Computed values

Within DFT-PBEsol, a sheet of Al5Ga3Te4Se4 (remark: doubtful) is found to have an E_vac − E_CBM of 3.93 eV.
Within r²SCAN+D3(BJ), an ultrathin sheet of ordered W0.5Mo0.5Se2 (space group C2/m) (2 monolayers) is found to have an E_vac − E_CBM of 3.88 eV.
Within r²SCAN+rVV10, an ultrathin sheet of ordered W0.5Mo0.5S2 (space group Pmmn) (2 monolayers) is found to have an E_vac − E_CBM of 4.23 eV.
In the lab, ZnO (P63mc) shows an electron affinity of 4.35 eV (approximate). Within HSE06@PBE, body-centered tetragonal ZnO(110) surface (5.9 Å slab) is found to have an E_vac − E_CBM of 4.61 eV.
Within DFT-HSE06, FeSr2H6(111) surface (space group Fm-3m) (8.6 Å slab) (remark: doubtful) is found to have an E_vac − E_CBM of 1.01 eV.
Within DFT-HSE06, an ultrathin sheet of ordered Hf0.5Zr0.5Se0.5S1.5 is found to have an E_vac − E_CBM of 5.04 eV.
Within DFT-PBEsol, ordered Cd0.4Hg0.4Zn0.2S(100) surface (space group Imm2) (4.1 Å slab) is found to have an E_vac − E_CBM of 4.02 eV.
Within DFT-r2SCAN, ordered Cd0.5Hg0.5Se(11-20) surface (space group P3m1) (4.4 Å slab) is found to have an E_vac − E_CBM of 3.94 eV.
Within SCAN, ordered Sc0.5Al0.5N(11-20) surface (space group R-3m) (6.1 Å slab) is found to have an E_vac − E_CBM of 2.55 eV.
As measured, GaSe (phase not stated) has an electron affinity of 3.35 eV. Within HSE06@PBE, an ultrathin sheet of 2H β-GaSe (1L nanosheet) is found to have an E_vac − E_CBM of 3.42 eV.
In experiments on BN (cubic, F-43m), the electron affinity is -0.3 eV. Within HSE06@PBE, an ultrathin sheet of BN (space group P-6m2) (5 monolayers) is found to have an E_vac − E_CBM of 0.88 eV.
N-melilite La2Si3N4O3(100) surface (11.7 Å slab) was studied in vdW-DF-cx, where its E_vac − E_CBM equals 2.03 eV.
Within DFT-PBEsol, AlGaSe3(010) surface (space group Cm) (5.7 Å slab) is found to have an E_vac − E_CBM of 4.45 eV.
In experiments on SnO2 (P42/mnm), the electron affinity is 4.3 eV. The (100) surface of anatase-type SnO2 (space group I41/amd) (8.0 Å film) was studied in DFT (LDA), where its E_vac − E_CBM equals 5.58 eV.
A sheet of Cu2SO4 (space group Fddd) (2 layers) was studied in PBE0+D3(BJ)-ATM, where its E_vac − E_CBM equals 2.38 eV.
Within DFT-PBEsol, ordered Hf0.5Zr0.5O2(100) surface (space group P2_1) (5.1 Å slab) is found to have an E_vac − E_CBM of 4.00 eV.
Within SCAN, the (110) surface of Mg2Si (space group Fm-3m) (6.7 Å film) is found to have an E_vac − E_CBM of 4.07 eV.
An ultrathin sheet of ordered TiNCl0.75Br0.25 (space group Fmm2) (2 monolayers) was studied in PBE0 (remark: doubtful), where its E_vac − E_CBM equals 5.42 eV.
rock-salt CsCl(001) surface (space group Fm-3m) (6.9 Å slab) was studied in r²SCAN+D3(BJ), where its E_vac − E_CBM equals 0.62 eV.
In the lab, GeS (Pnma) shows an electron affinity of 4.11 eV (photoemission ionisation energy minus band gap). GeS(11-20) surface (space group R3m) (5.6 Å slab) was studied in HSE06@PBE, where its E_vac − E_CBM equals 3.85 eV.
In experiments on ZnTe (cubic, F-43m), the electron affinity is 3.5 eV. ZnTe(110) surface (space group F-43m) (13.1 Å slab) was studied in r²SCAN+D4, where its E_vac − E_CBM equals 3.20 eV.
Within DFT-PBEsol, the (100) surface of AgBiSCl2 (space group Cmcm) (8.0 Å film) is found to have an E_vac − E_CBM of 4.34 eV.
Within PBE+D3, an ultrathin sheet of ordered CdBr1.5Cl0.5 is found to have an E_vac − E_CBM of 3.92 eV.
Experimentally, AlAs (zincblende, F-43m) has an electron affinity of 3.5 eV (298 K). zinc-blende AlAs(110) surface (space group F-43m) (10.1 Å slab) was studied in DFT-r2SCAN, where its E_vac − E_CBM equals 4.49 eV.
Within DFT-r2SCAN, ordered Cd0.5Zn0.5S(11-20) surface (space group P3m1) (5.9 Å slab) is found to have an E_vac − E_CBM of 3.63 eV.
A (10-10)-oriented film of GaAl5N6 (thickness ≈ 9 Å, indexed as {11-20} in the underlying hexagonal cell) was studied in DFT (LDA), where its E_vac − E_CBM equals 3.28 eV.
Within HSE06@PBE, the (11-20) surface of GaAlO3 (space group R3c) (4.9 Å film) is found to have an E_vac − E_CBM of 4.43 eV.
Within PBE+D3(BJ), an ultrathin sheet of BiSbSTe2 (space group R3m) (1L nanosheet) (remark: doubtful) is found to have an E_vac − E_CBM of 4.87 eV.
Within DFT-PBEsol, Cs2GeCl6(111) surface (space group Fm-3m) (5.9 Å slab) is found to have an E_vac − E_CBM of 4.10 eV.
Within DFT-HSE06, GaTlPAs(11-20) surface (space group R3m) (8.3 Å slab) is found to have an E_vac − E_CBM of 3.89 eV.
GaPO4(100) surface (space group I-4) (9.9 Å slab) was studied in PBE0@PBE, where its E_vac − E_CBM equals 4.32 eV.
Experiment gives SnS2 (P-3m1) an electron affinity of 4.16 eV (single crystal, 300 K, slight surface contamination, possible band bending, XPS and IPES). Within PBE+D3(BJ), an ultrathin sheet of 2H-SnS2 (space group P-3m1) (2 monolayers) is found to have an E_vac − E_CBM of 5.22 eV.